Computed values

NiCu5 (Cmmm, #65), at 5 GPa; AM05; mean atomic volume: 10.7 Å3/atom
CsSn2Br5 (I4/mcm, #140); DFT (r2SCAN); mean atomic volume: 35.9 Å3/atom; vs experiment: volume 34.36 Å³/atom (diffraction)
ErZrBi (P4/nmm, #129); SevenNet-0 (machine-learned potential); mean atomic volume: 26.5 Å3/atom
C22H12Se2 (P1, #1); rVV10; mean atomic volume: 10.7 Å3/atom